Task: estimate the PBEsol result for Cu<sub>2</sub>FeGeS<sub>4</sub> (I-42m, no. 121).
Answer: lattice parameter a 5.244 Å, unit cell dimension c 10.37 Å, mass per unit volume 4.469 g/cm³ and average nearest-neighbor distance 2.259 Å
When Cu2FeGeS4 (I-42m) is measured, a = 5.325, c = 10.53 Å (briartite, stannite type) and the density is 4.25 g/cm³ (tetragonal, experimental density).

Task: estimate the PBE result for zinc metasilicate (ZnSiO<sub>3</sub>) (R32, no. 155) (+2% biaxial strain in the (0001) plane).
Answer: calculated direct gap E<sub>g</sub>,dir 3.085 eV

Task: estimate the PBE result for NiSi (Pmmn) (+1.2% biaxial strain in the (001) plane).
Answer: lattice parameter a 3.067 Å, lattice parameter b 3.318 Å, unit cell dimension c 4.683 Å, mass per unit volume 6.046 g/cm³, average nearest-neighbor distance 2.341 Å and minimum first-shell distance around Ni 2.341 Å
Measurements on NiSi (Pmmn) find a = 3.027 Å (powder XRD, on the paper's own axes). Measurements on unstrained NiSi (B31 (MnP type), Pnma) find a density of 5.86 g/cm³.

Q: What does rev-vdW-DF2 give for TiSSe (P-3m1, no. 164) (at 2 GPa)?
A: The mean density of states in a window of roughly ±0.2 eV centred on E<sub>F</sub> is 0.278 states/eV per atom, the Voigt–Reuss–Hill shear modulus is 37.00 GPa, the isotropic Young's modulus in the Voigt–Reuss–Hill (VRH) scheme is 90.72 GPa, the C11 is 140.7 GPa, the C12 is 32.13 GPa and the C13 is 22.98 GPa.

Q: What does rSCAN give for the titanium tungsten oxide TiWO<sub>5</sub> (Pmn2<sub>1</sub>, no. 31) (+2.25% shear strain between [010] and [100])?
A: The calculated energy gap is 1.19 eV.

Q: What does r²SCAN give for the indium aluminum antimonide In<sub>2</sub>AlSb<sub>3</sub> (P-3m1, no. 164)?
A: The cell volume per atom is 26.6 Å³ per atom.

Task: estimate the PBE result for wurtzite cadmium(II) sulfide (P6<sub>3</sub>mc, no. 186) (remark: doubtful).
Answer: static relative permittivity 10.0
In the lab, it shows a static permittivity of 8.9 (300 K).

Q: What does LDA give for CaMgMn2Bi4 (Pmm2) (at 4 GPa) (remark: doubtful: the cell isn't fully relaxed)?
A: The mean density of states in a window of roughly ±0.2 eV centred on E<sub>F</sub> is 0.451 states/eV per atom and the largest single-site spin moment (m<sub>max</sub>) is 3.862 μB.

Task: estimate the LDA result for In<sub>4</sub>Te<sub>2</sub>SeS (P3m1, no. 156) (-4.5% biaxial strain in the (0001) plane) (remark: doubtful: the gap is so narrow that the bands may be inverted).
Answer: average electron effective mass 0.07 m_e

Task: estimate the PBEsol result for a sheet of BiSbSe2Te (+0.75% biaxial strain in its plane).
Answer: E<sub>vac</sub> − E<sub>CBM</sub> 4.88 eV

Q: What does BLYP give for alpha-Ga<sub>4</sub>GeO<sub>8</sub> (C2/m, no. 12) (at 3 GPa)?
A: The m<sub>h</sub>* (harmonic average over directions) is 3.172 m_e.

Q: What does PBEsol give for Ta<sub>3</sub>CN<sub>2</sub> (Amm2, no. 38) (-3.6% biaxial strain in the (001) plane)?
A: The mean density of states in a window of roughly ±0.2 eV centred on E<sub>F</sub> is 0.210 states/eV per atom, the total energy per atom referenced to zero strain is 63.34 meV per atom and the ⟨σ<sub>∥</sub>⟩ (tension positive) is -25.36 GPa.

Q: What does r²SCAN give for anatase-type zirconium oxide (+1% biaxial strain in the (001) plane)?
A: The cell volume per atom is 14.5 Å³ per atom.
Experiment gives unstrained ZrO2 (P21/c) a volume of 11.70 Å³/atom (diffraction).

Q: What does PBE give for a 2D sheet of WTiSe<sub>3</sub>Te (-0.75% biaxial strain in its plane) (remark: doubtful)?
A: The WF is 5.42 eV.

Q: What does r²SCAN give for the lead cadmium telluride Pb<sub>3</sub>CdTe<sub>4</sub> (Imma, no. 74) (remark: doubtful: the gap is so narrow that the bands may be inverted)?
A: The m<sub>h</sub>* (harmonic average over directions) is 0.277 m_e.

Task: estimate the PBE result for Sn4S7Se (R3m) (+2% uniaxial strain along [0001]) (remark: doubtful).
Answer: m<sub>h</sub>* (harmonic average over directions) 0.938 m_e

Q: What does MACE-MPA-0 (machine-learned potential) give for PSN (Pb<sub>2</sub>ScNbO<sub>6</sub>) (Amm2, no. 38)?
A: The Voigt–Reuss–Hill shear modulus is 44.28 GPa, the isotropic Young's modulus in the Voigt–Reuss–Hill (VRH) scheme is 114.6 GPa, the Voigt-Reuss-Hill Poisson ratio ν<sub>VRH</sub> is 0.294, the polycrystalline P-wave velocity is 4.528 km s⁻¹, the polycrystalline transverse sound velocity is 2.446 km s⁻¹ and the Debye characteristic temperature from elastic data is 333.0 K.

Q: What does r²SCAN give for the yttrium gallium aluminum nitride YGaAl<sub>2</sub>N<sub>4</sub> (C2/m, no. 12) (-1% uniaxial strain along [100])?
A: The average electron effective mass is 0.48 m_e.

Q: What does MACE-MPA-0 (machine-learned potential) give for Nb2Pt3Co3 (P-4m2)?
A: The bulk elastic modulus is 257 GPa.

Q: What does GW (G0W0 from PBE) give for lanthanum copper oxysulfide (LaCuOS) (P4/nmm, no. 129)?
A: The calculated direct gap E<sub>g</sub>,dir is 2.499 eV.
Experiment gives it a band gap of 3.14 eV (tetragonal layered LaCuOS-type, powder, optical absorption edge).

Q: What does PBEsol give for Fe<sub>3</sub>Co<sub>2</sub>Pd intermetallic (P-3m1, no. 164)?
A: The net magnetization is 2.04 μ_B/atom.

Task: estimate the HSE06@PBE result for a sheet of In3Ga3Se4Te2.
Answer: E<sub>vac</sub> − E<sub>CBM</sub> 4.07 eV

Q: What does PBE+U give for Sr2YV3O9 (P1)?
A: The enthalpy of formation is -3.00 eV per atom.

Q: What does PBE give for titanium orthosilicate (TiSiO<sub>4</sub>) (R-3m, no. 166)?
A: The calculated direct gap E<sub>g</sub>,dir is 3.234 eV.

Q: What does PBEsol give for the calcium strontium niobium oxide CaSrNb<sub>2</sub>O<sub>6</sub> (P4/mmm, no. 123)?
A: The calculated energy gap is 0.00 eV.

Q: What does PW91 give for face-centered cubic gold?
A: The mean density of states in a window of roughly ±0.2 eV centred on E<sub>F</sub> is 0.281 states/eV per atom and the Fermi-surface average of v<sub>F</sub> is 13.48 10⁵ m/s.

Q: What does rSCAN give for yttrium(III) chloride (YCl<sub>3</sub>) (R-3, no. 148) (at 1 GPa)?
A: The calculated direct gap E<sub>g</sub>,dir is 5.200 eV.

Q: What does PBEsol give for Mn<sub>3</sub>Ga intermetallic (Pm, no. 6) (+1.5% biaxial strain in the (001) plane, other dimensions held)?
A: The mean density of states in a window of roughly ±0.2 eV centred on E<sub>F</sub> is 0.947 states/eV per atom, the largest single-site spin moment (m<sub>max</sub>) is 2.453 μB, the total energy per atom referenced to zero strain is 5.564 meV per atom and the ⟨σ<sub>∥</sub>⟩ (tension positive) is 5.459 GPa.
As measured, unstrained Mn3Ga (I4/mmm) has an ordered moment of 3 μB (powder, for Mn, neutron diffraction).

Task: estimate the PET-OMat-S (machine-learned potential) result for a sheet of ZnCdP2S6 (+1% biaxial strain in its plane).
Answer: total energy per atom referenced to zero strain 1.605 meV per atom and avg. in-plane σ<sub>2D</sub> (tension > 0) 0.767 N/m

Task: estimate the PET-MAD-S 1.6 (machine-learned potential) result for YSc2InN4 (P2/m).
Answer: cell volume per atom 12.5 Å³ per atom

Task: estimate the r²SCAN result for cubic perovskite barium tin oxide (+1% uniaxial strain along [001]).
Answer: calculated direct gap E<sub>g</sub>,dir 1.961 eV
Experiment gives unstrained BaSnO3 (cubic perovskite, Pm-3m) a smallest direct gap of 3.5 eV (approximate).

Q: What does PBE give for Ni<sub>4</sub>GeSi (Pmmn, no. 59) (-1.6% uniaxial strain along [010])?
A: The largest Ni–ligand distance in the first coordination shell is 2.726 Å and the mean lateral strain ε<sub>lat</sub> is 0.338 %.